Simulation summary

With TM, we obtain for Heusler HfNi2Al a computed bandgap energy of 0.0 eV. Measurements on it find a band gap of 0 eV (a metal, no gap).
Calculations on TeSe2 [C2/m] with DFT (LDA) yield a computed bandgap energy of 0.2 eV.
With DFT (PBEsol), we obtain for a (111)-oriented surface of cubic Fe2Rh6B [Fm-3m] (d_slab = 8.9 Å) a computed bandgap energy of 0.0 eV.
With hybrid DFT (HSE06), we obtain for the (100) surface of Mg4Rh3Cu [I4/mmm] (8.7 Å film) a computed bandgap energy of 0.0 eV.